Computed values

formula	symmetry	system	lab value	method	result
Ga2Se3	P61	-	Ga2Se3 (Cc): volume = 24.56 Å³/atom (diffraction)	r2SCAN	average volume per atom 25 A^3/atom
Fr3KBr4	Cmmm	-3% uniaxial strain along [010]	-	HSE06	maximum first-shell K–neighbour separation r_max 3.541 angstrom; average transverse strain 0.438 %